DFT results

When dhcp aluminum(0001) surface (4.7 Å film) is calculated with PBE (remark: doubtful), the density of states within about 0.2 eV of the Fermi energy is 0.474 states/eV per atom.
We ran r2SCAN on K3Nb2O9Ta in Cm and found that its computed widest DOS gap near the Fermi level E_F is 2.529 eV and its computed gap between the highest occupied and lowest unoccupied levels is 2.529 eV.
When a 2D form of CoNiO4 in P2/m (3 layers) is calculated with PBE+D3(BJ), the net magnetic moment μ is 0.17 Bohr magnetons per atom.
We ran PBEsol on a neutral native Si interstitial in Ge2Mg6Si in Immm (36-atom cell, from the pure elements) and found that its E_form is 2.00 eV.
We ran r2SCAN+rVV10 on N2TaV(100) surface in Imm2 (4.3 Å film) (remark: doubtful: it includes the strain energy of another functional's geometry) and found that its surface energy σ is 3.78 J/m^2.
We ran PBE on Al2GaN6Sc3 in C2/m and found that its reciprocal of the direction-averaged inverse hole effective mass is 0.535 m_0, its Voigt–Reuss–Hill shear modulus is 128.1 GPa, its aggregate Young's modulus Y (VRH) is 320.1 GPa, its highest phonon frequency at q = 0 for the cell used in the calculation is 653.3 1/cm, its energy relative to the composition-weighted average of ScGaN2 and ScAlN2 in their R-3m forms is 4.632 meV/atom and its isotropic Poisson ratio (VRH) is 0.250.
We ran PBEsol on the (11-20) surface of HfVN2 in P-6m2 (3.6 Å film) and found that its surface energy σ is 1.69 J/m^2.
We ran PBE on the (100) facet of zirconium germanate (ZrGeO4) in I-4m2 (5.8 Å film) and found that its electron affinity χ is 3.88 eV.
When BaGeLi2Se4 in I-42m is calculated with r2SCAN+D3(BJ)-ATM, the Voigt–Reuss–Hill shear modulus is 20.07 GPa, the aggregate Young's modulus Y (VRH) is 51.14 GPa, the highest phonon frequency at q = 0 for the cell used in the calculation is 314.7 1/cm, the isotropic Poisson ratio (VRH) is 0.274, the longitudinal wave speed c_L in a polycrystal is 3.822 km s⁻¹ and the transverse acoustic velocity v_T in polycrystalline form is 2.133 km s⁻¹.
We ran r2SCAN on ordered LiMg0.5Hg0.5 in P4/mmm (remark: doubtful: the cell and its end members may not have kept one structure) and found that its energy relative to the composition-weighted average of LiHg and LiMg in their Pm-3m forms is -37.46 meV/atom.
When the neutral Bi vacancy (next to 1 Ga and 3 In) in Bi3Ga2In in P3m1 (24-atom cell, from the pure elements) is calculated with revPBE (remark: doubtful: it includes the strain energy of another functional's geometry), the E_form is 1.01 eV.
We ran LDA on a neutral Au antisite on the Mg site (next to 3 Au and 9 Mg) in AuMg5 in R32 (24-atom cell, Mg-rich) (remark: doubtful: it includes the strain energy of another functional's geometry) and found that its E_form is 0.19 eV.
We ran r2SCAN+rVV10 on the (010) facet of modderite (cobalt arsenide) (7.0 Å film) and found that its computed band-gap energy is 0.00 eV. When bulk CoAs (Pnma) is measured, the band gap is 0 eV (a metal, no gap).
When a neutral Mo antisite on the Se site (site 1 of 7) in Mo2Se7TeW2 in Cm (24-atom cell) is calculated with HSE06, the computed widest DOS gap near the Fermi level E_F is 0.945 eV, the computed gap between the highest occupied and lowest unoccupied levels is 0.945 eV, the cell spin magnetic moment is 2 μ_B and the maximum spin magnetic moment on a single atom is 2.056 μ_B.
We ran r2SCAN+rVV10 on HgSSeZn in P3m1 and found that its compression modulus is 64 GPa.
We ran r2SCAN+D3(BJ) on a neutral O vacancy (3-fold site) in NaLiNb2O6 in R3 (40-atom cell, from the pure elements) and found that its E_form is 6.40 eV.
When InTl(110) surface in Imma (5.6 Å film) is calculated with PW91 (remark: doubtful: it includes the strain energy of another functional's geometry), the surface energy σ is 0.28 J/m^2.
We ran r2SCAN on platinum dibismuthide (PtBi2) in P31m and found that its density of states within about 0.4 eV of the Fermi energy is 0.388 states/eV per atom.
When the (111) facet of magnesium silicide (Mg2Si) in Fm-3m (18.3 Å film) is calculated with r2SCAN (remark: doubtful: it includes the strain energy of another functional's geometry), the surface energy σ is 0.68 J/m^2.
When the (001) facet of manganese tungstate (MnWO4) in P2/c (10.0 Å film) is calculated with PET-OMat-S (machine-learned potential), the surface energy σ is 1.08 J/m^2.
When a neutral C interstitial in Ni2CuInSb in P3m1 (30-atom cell, from the pure elements) is calculated with PET-OMAD-S (machine-learned potential), the E_form is 2.96 eV.
We ran r2SCAN on a (001)-oriented film of nickel monosilicide (NiSi) (about 14 Å thick) and found that its computed band-gap energy is 0.00 eV.
We ran PBE on PbSe2Sn in P4/mmm (remark: doubtful: the cell and its end members may not have kept one structure) and found that its energy relative to the composition-weighted average of SnSe and PbSe in their Fm-3m forms is 5.188 meV/atom.
When O8SnTiZr2 in I-4m2 is calculated with SevenNet-0 (machine-learned potential), the volume per atom is 13.2 Å3/atom.
We ran PBEsol on alpha-spodumene (AlLiO6Si2) (remark: doubtful) and found that its reciprocal of the direction-averaged inverse hole effective mass is 1.984 m_0.
We ran PBEsol on W3Ag in Cmmm and found that its computed band-gap energy is 0.00 eV.
When a 2D form of tin monoxide (SnO) in Pmn21 (2 layers) is calculated with rev-vdW-DF2, the E_vac − E_VBM is 5.38 eV. In experiments on SnO (P4/nmm), the ionisation energy is 4.65 eV (film, p-type, measured in air, photoelectron spectroscopy in air).
When Zn4Te2SeS in P-42m is calculated with PBEsol, the ρ_calc is 5.378 g cm⁻³, the mean nearest-neighbour distance is 2.443 angstrom, the unit-cell edge length a is 5.797 angstrom, the unit-cell edge length c is 5.769 angstrom, the mean interatomic distance between tellurium and its 4 nearest neighbouring atoms is 2.593 angstrom and the mean interatomic distance between sulfur and its 4 nearest neighbouring atoms is 2.377 angstrom.
When ordered In0.8Ga0.2Sb(100) surface in Imm2 (6.8 Å film) is calculated with WC (remark: doubtful: the gap is so narrow that the bands may be crossed or inverted), the computed direct band gap is 0.308 eV. Measurements on bulk In0.8Ga0.2Sb (alloy, F-43m) find a band gap of 0.23 eV (polycrystal, 300 K, electrical and optical).
We ran PBEsol on the neutral Se vacancy in pyrite-type CdSe2 (24-atom cell) and found that its max. displacement of host atoms is 0.335 angstrom.
We ran HSE06 on a 2D form of antimony trisulfide (Sb2S3) in R-3m (2 layers) and found that its computed band-gap energy is 0.85 eV. Measurements on bulk Sb2S3 (Pnma) find a band gap of 1.78 eV (298 K, direct).
When BiSb3(11-20) surface in R3m (4.4 Å film) is calculated with PBE+D3, the density of states within about 0.2 eV of the Fermi energy is 0.243 states/eV per atom.